{"formula": "PtIr3Ge2", "sg": "P-6m2", "xc": "WC", "remark": "doubtful: it includes the strain energy of another functional's geometry", "formation enthalpy [eV per atom]": -0.1}
{"formula": "RaCrS2", "sg": "P4/nmm", "case": "non-spin-polarized", "xc": "r²SCAN", "theoretical electronic band gap [eV]": 0.0}
{"formula": "BiSb3As4Te4", "sg": "Cm", "xc": "optB88-vdW", "remark": "doubtful: it includes the strain energy of another functional's geometry", "formation enthalpy [eV per atom]": 0.0}
{"formula": "Ti6O", "sg": "P-31m", "case": "-2.4% isotropic strain within the (11-20) plane", "experiment": "unstrained Ti6O (P-31m): volume = 15.43 Å³/atom (diffraction)", "xc": "PET-MAD-S 1.6 (machine-learned potential)", "average volume per atom [A^3/atom]": 15}
{"formula": "In5N2P2Sb", "sg": "R3m", "case": "at a pressure of 1 GPa", "xc": "HSE", "theoretical electronic band gap [eV]": 0.0}
{"formula": "wolframite InNbO4", "xc": "HSE03", "theoretical electronic band gap [eV]": 4.5}
{"formula": "Hf2MoCd", "sg": "P4/mmm", "xc": "HSE12s", "density of states within about 0.2 eV of the Fermi energy [states/eV per atom]": 0.533, "average v_F [10⁵ m/s]": 4.573}
{"formula": "Ag5Au2", "sg": "C2/m", "case": "-2% isotropic strain within the (100) plane", "xc": "PET-OMAD-S (machine-learned potential)", "average volume per atom [A^3/atom]": 16}